First-principles data

crystal & space group & system & functional & remark & result & lab value \\
\hline
trigonal Sn$_6$Si$_5$C & P3m1 & - & PET-MAD-S 1.6 (machine-learned potential) & - & formation energy from the elements 0.53 eV atom⁻¹ & - \\
SnMgO2 & P21/m & -1.5% biaxial strain in the (001) plane & PBEsol & - & m$_e$* 0.60 m_0 & - \\
monoclinic InGa$_2$BN$_4$ & Cm & at 20 GPa & LAK & - & directional harmonic mean hole mass ⟨1/m$_h$*⟩⁻¹ 0.616 m_0 & - \\
cubic In$_4$SbP$_3$ & P$\bar{4}$3m & - & PBEsol & - & formation energy from the elements -0.14 eV atom⁻¹ & - \\
hexagonal HfTaN$_2$ & P$\bar{6}$m2 & - & PBEsol & - & lowest zone-center optical phonon frequency (negative if imaginary) 116.8 cm⁻¹ & - \\
B2 CsBr & - & at 6 GPa & HSE06@PBE & - & computed minimum direct energy gap 5.644 eV & CsBr (Pm-3m) at ambient pressure: band gap = 7.3 eV \\
orthorhombic Hf$_2$CoPt$_3$Si$_4$ & C222 & on the lattice of Hf2CoNi3Si4 & LDA & doubtful: the smearing may have much effect on the result & average DOS within approximately ±0.2 eV of the Fermi level 0.549 states/eV per atom; largest local magnetic moment (spin contribution) 0.000 Bohr magnetons & - \\
As$_4$Se$_3$S$_3$ & - & 2D sheet, +2% uniaxial strain along a shortest lattice vector & PBE & doubtful & ionization potential (IP) 5.39 eV & - \\
orthorhombic NbWCN & Pmma & -3% biaxial strain in the (001) plane & PBEsol & - & average DOS within approximately ±0.2 eV of the Fermi level 0.225 states/eV per atom; energy relative to the unstrained structure 45.03 meV per atom; ⟨σ$_∥$⟩ (tension positive) -24.07 GPa & - \\
PtPdSe$_2$S$_2$ & - & 2D sheet, +1.6% biaxial strain in its plane & HSE06 & - & ionization potential (IP) 6.17 eV & - \\
Ti2Re2SSe7 & P3m1 & - & LDA & - & average DOS within approximately ±0.4 eV of the Fermi level 0.668 states/eV per atom & - \\
KPdIn & F-43m & at 3 GPa & MS2 & - & average DOS within approximately ±0.2 eV of the Fermi level 0.512 states/eV per atom & - \\
trigonal Ti$_2$SiGe$_3$ & P3m1 & - & PBE & - & average DOS within approximately ±0.2 eV of the Fermi level 0.551 states/eV per atom & - \\
tetragonal Hf$_3$NbO$_8$ & I$\bar{4}$2m & - & revPBE & - & formation energy from the elements -3.14 eV atom⁻¹ & - \\
BaSrHf2O6 & P4/mmm & at 12 GPa & GW (G0W0 from PBE) & - & computed minimum direct energy gap 5.488 eV & - \\
hexagonal NdPt$_5$ & P6/mmm & +2% uniaxial strain along [0001] & PBE & doubtful & energy relative to the unstrained structure 5.938 meV per atom & - \\